Computed values

A H<sub>i</sub> (q = 0) center in MnGe<sub>2</sub>Cl<sub>6</sub> (C2/m) (27 atoms/cell) was studied in HSE06, where its calculated widest gap near the Fermi level equals 3.199 eV, its calculated gap between filled and empty levels equals 3.199 eV, its net spin moment of the cell equals 14 μB and its largest spin moment on one atom equals 4.559 μB.
Within r²SCAN, an I<sub>Te</sub> center (3-fold site) in LaMnOTe<sub>2</sub> (C2/m) (on 1 of 12 sublattice sites) (remark: not the ground state) is found to have a density of states within about 0.4 eV of the Fermi level of 0.213 states/eV per atom, a net spin moment of the cell of 25.67 μB and a largest spin moment on one atom of 4.180 μB.
Within PBEsol, Rh<sub>2</sub>CoSn (I4/mmm) is found to have a volume of 14.2 Å³/atom.
Within r²SCAN, a C<sub>N</sub> center in Zr<sub>3</sub>TiN (R-3m) (on 1 of 7 sublattice sites) is found to have a density of states within about 0.4 eV of the Fermi level of 0.911 states/eV per atom.
Ti<sub>2</sub>Ni (Cmcm) was studied in HSE06, where its density of states within about 0.4 eV of the Fermi level equals 0.588 states/eV per atom.
An Au<sub>Bi</sub> (q = 0) center in AuNiBi (F-43m) (24 atoms/cell) was studied in r²SCAN, where its density of states within about 0.4 eV of the Fermi level equals 0.583 states/eV per atom.
Within HSE06, a v<sub>C</sub> (q = 0) center (next to 6 Ti) in Ti<sub>6</sub>VMoC<sub>4</sub> (R3m) (24-atom supercell, referenced to the pure elements) (remark: doubtful: it includes the strain energy of another functional's geometry) is found to have a formation energy of 2.98 eV.
Co<sub>2</sub>Ni<sub>2</sub>Ge<sub>3</sub>Si<sub>5</sub> (Cm) was studied in SG4, where its density of states within about 0.4 eV of the Fermi level equals 0.247 states/eV per atom.
Within r²SCAN, a neutral Zr vacancy (site 1 of 2) in Zr2Ta2WC5 (Cm) (30-atom cell, from the pure elements) is found to have a formation energy of 5.26 eV.
Within BEEF-vdW, the (11-20) RbLuO<sub>2</sub> surface (P6<sub>3</sub>/mmc) (6.8 Å thick film) is found to have an ionization potential of 3.23 eV.
the (010) CdSiN<sub>2</sub> surface (Pna2<sub>1</sub>) (6.7 Å thick film) was studied in HSE06, where its ionization potential equals 6.20 eV.
CsKAs<sub>2</sub>F<sub>8</sub> (C2) was studied in revTPSS (remark: doubtful), where its hole mass (harmonic mean over directions) equals 6.611 m_e.
Within HSE06, a neutral Sn vacancy in TiRh2Sn (I4/mmm) (32-atom cell, from the pure elements) (remark: doubtful: it includes the strain energy of another functional's geometry) is found to have a formation energy of 3.14 eV.
Within vdW-DF-cx, the (110) Sb<sub>2</sub>OS<sub>2</sub> surface (Cmc2<sub>1</sub>) (3.7 Å thick film) is found to have an electron affinity of 4.08 eV.
Within r²SCAN+D3(BJ), a Mg<sub>Ga</sub> center (next to 1 In and 3 Se) in InGaSe<sub>2</sub> (P-6m2) (on 1 of 12 sublattice sites) is found to have a substitution energy of -0.27 eV.
triclinic RhBi<sub>2</sub> was studied in PBEsol, where its volume equals 24.9 Å³/atom. Experimentally, RhBi2 (P21/c) has a volume of 24.14 Å³/atom (diffraction).
the (100) Al<sub>2</sub>MoO<sub>6</sub> surface (P4<sub>2</sub>/mnm) (6.7 Å thick film) was studied in HSE06, where its electron affinity equals 6.25 eV.
A (11-20) film of Ba2AgSi (about 9 Å thick (on the ordered crystal's own axes)) was studied in PBEsol, where its work function equals 2.55 eV.
Within HSE12, MgSnZn<sub>2</sub>O<sub>4</sub> (Cm) (remark: doubtful) is found to have a hole mass (harmonic mean over directions) of 2.030 m_e.
Within r²SCAN+rVV10, a Pd<sub>Ta</sub> center in Ta<sub>2</sub>O<sub>5</sub> (Cmmm) (on 1 of 8 sublattice sites) is found to have a net spin moment of the cell of 0.989 μB and a largest spin moment on one atom of 0.278 μB.
A He<sub>i</sub> (q = 0) center in BaInVF<sub>6</sub> (P3m1) (27 atoms/cell) was studied in PBEsol, where its net spin moment of the cell equals 6 μB and its largest spin moment on one atom equals 1.608 μB.
CdHg<sub>3</sub>Se<sub>4</sub> (P-43m) was studied in r²SCAN, where its calculated band gap equals 0.00 eV.
A Ge<sub>Ti</sub> (q = 0) center (next to 3 Ge, 3 Si and 2 Ti) in Ti<sub>10</sub>Ge<sub>3</sub>Si<sub>3</sub> (Amm2) (32-atom supercell, referenced to the pure elements) was studied in PBEsol, where its formation energy equals 2.00 eV.
Hf2InC (R3m) was studied in HSE12s, where its density of states within about 0.2 eV of the Fermi level equals 0.204 states/eV per atom and its mean Fermi velocity equals 7.233 10⁵ m/s.